Q: What does EAM (force field) give for Pt₃FePd₄ [I4/mmm, tetragonal]?
A: The VRH shear modulus G is 68.53 GPa, the E_VRH is 188.7 GPa, the stiffness matrix element C11 is 362.8 GPa, the stiffness matrix element C12 is 172.4 GPa, the stiffness matrix element C13 is 227.3 GPa and the stiffness matrix element C33 is 312.5 GPa.

Q: What does PBE+D3(BJ) give for Zn3In2S6 [P3m1]?
A: The cell parameter a is 3.864 Å, the unit cell dimension c is 18.15 Å, the crystal density is 4.374 g/cm3, the nearest-neighbor distance averaged over all atoms is 2.375 Å, the shortest bond length from In to its first coordination sphere is 2.460 Å and the d_max from In to its first coordination shell is 2.666 Å.
Experimentally, it has a = 3.87, c = 18.9 Å (X-ray diffraction). Experimentally, Zn3In2S6 (hexagonal) has a density of 4.31 g/cm³ (calculated from lattice parameters).

Q: What does DFT-LDA give for cubic BaSnO3 [Pm-3m]?
A: The average volume per atom is 13.7 A^3/atom.
Experiment gives BaSnO3 (Pm-3m) a volume of 13.87 Å³/atom (diffraction).

Q: What does MACE-MPA-0 (machine-learned potential) give for HfRbCsI₆ [F-43m, cubic]?
A: The E_f is -1.40 eV atom⁻¹.

Q: What does GGA-PBEsol give for a freestanding sheet of vanadium(IV) selenide (in-plane strain: +2.4%, biaxial) (remark: not the ground state)?
A: The work function Φ is 5.09 eV.

Q: What does GGA-PBE give for cubic strontium titanium trioxide?
A: The lowest zone-center optical phonon frequency (negative if imaginary) is -138.1 1/cm and the average electronic part of the relative permittivity is 6.287.
In the lab, it shows an electronic permittivity of 5.1 (cubic perovskite, single crystal, ellipsometry).

Q: What does GGA-PBEsol give for Re3B [Cmcm] (-1.5% uniaxial strain along [100])?
A: The cell parameter a is 2.839 Å, the lattice parameter b is 9.383 Å, the unit cell dimension c is 7.316 Å, the crystal density is 19.41 g/cm3, the nearest-neighbor distance averaged over all atoms is 2.216 Å and the shortest bond length from B to its first coordination sphere is 2.203 Å.
Measurements on Re3B (Cmcm) find a = 2.89, b = 9.313, c = 7.258 Å (diffraction, on the paper's own axes). Measurements on unstrained Re3B (Cmcm) find a density of 19.4 g/cm³.

Q: What does HSE06@PBE give for PbBaCs₂Br₆ [P4/mmm, tetragonal]?
A: The calculated minimum direct band gap is 3.091 eV.

Q: What does GGA-PBEsol give for CoFe₄ [Fmmm, orthorhombic]?
A: The magnetic moment per atom is 2.26 μB per atom.

Q: What does GW (G0W0 from PBE) give for hafnium titanate [P4/nbm, tetragonal] (starting space group: Pban)?
A: The calculated bandgap energy is 4.81 eV.
Experimentally, HfTiO4 (orthorhombic, Pbcn) has an optical gap of 3.42 eV (nanostructure, nanocrystalline sputtered film, allowed indirect transition, optical transmission).

Q: What does GGA-PBEsol give for AlGaCu₂O₄ [P-3m1, trigonal] (biaxially strained by -1.2% in the (0001) plane) (remark: without LO-TO splitting)?
A: The highest Γ-point phonon frequency is 782 1/cm.

Task: estimate the GGA-PBEsol result for HfTaSi₂ [Pmmn, orthorhombic] (fixed ZrHfSi₂ cell).
Answer: density of electronic states g(E) within roughly 0.2 eV on either side of the Fermi level 0.469 states/eV per atom

Task: estimate the DFT-LDA result for δ-AuSn [P63/mmc].
Answer: average volume per atom 21.9 A^3/atom
Experiment gives it a volume of 22.35 Å³/atom (diffraction).

Q: What does r²SCAN+D3(BJ) give for WSeTe [P-6m2, hexagonal]?
A: The VRH shear modulus G is 36.84 GPa, the E_VRH is 87.83 GPa, the stiffness matrix element C11 is 172.2 GPa, the stiffness matrix element C12 is 32.24 GPa and the stiffness matrix element C13 is 11.24 GPa.

Task: estimate the GGA-PBE result for Hf₂PbSnO₆ [Amm2, orthorhombic] (biaxially strained by -1% in the (010) plane).
Answer: me* 0.34 mₑ

Task: estimate the GGA-PBE result for TiZrS₄ [P-4m2, tetragonal] (under 16 GPa).
Answer: calculated bandgap energy 0.00 eV